PBE+D3(BJ) predicts that rhombohedral NiBr2 (space group R-3m) has a unit cell dimension a of 3.639 Å, a unit-cell parameter c of 18.14 Å, a density of 5.232 g/cc, a mean nearest-neighbor separation of 2.528 Å and an average layer spacing d_avg of 6.048 Å. Experimentally, it has a = 3.708, c = 18.3 Å (diffraction) and a density of 5.098 g/cm³ (300 K).
revPBE gives a neutral H_i center in rhombohedral MgGeN2 (space group R-3m) (28-atom supercell, referenced to the pure elements) (remark: doubtful: it includes the strain energy of another functional's geometry) an E_form of 2.78 eV.
r2SCAN gives a wurtzite InSb(11-20) slab (4.7 Å thick layer) an IP of 5.23 eV. As measured, InSb (F-43m) has an ionisation energy of 4.77 eV.
PBEsol gives a neutral Va_Sn center in rhombohedral Rb2Sn2O3 (space group R-3m) (simulation box of 28 atoms) (remark: doubtful: the moment doesn't fit the electron count, so bands are partly filled on this k-mesh) a calculated largest Eg near the Fermi energy of 1.807 eV and a calculated energy gap between occupied and unoccupied states of 0.000 eV.
r2SCAN predicts that an O_N center in rock-salt ZrN (1 in every 16 substituted) has an energy of substitution of -1.47 eV.
PBE+D3(BJ) gives a sheet of In5GaSe4S2 (space group Cm) (2 layers) a calculated band gap of 1.16 eV.
GLLB-SC gives rhombohedral GaAlSb2 (space group R3m) a calculated band gap of 0.50 eV.
PBEsol gives monoclinic MgCd7S4Te2Se2 (space group Pm) a density of 5.092 g/cc, a mean nearest-neighbor separation of 2.568 Å, a unit cell dimension a of 6.984 Å, a cell length b of 4.278 Å, a unit-cell parameter c of 14.76 Å and a conventional-cell β of 90.02 deg.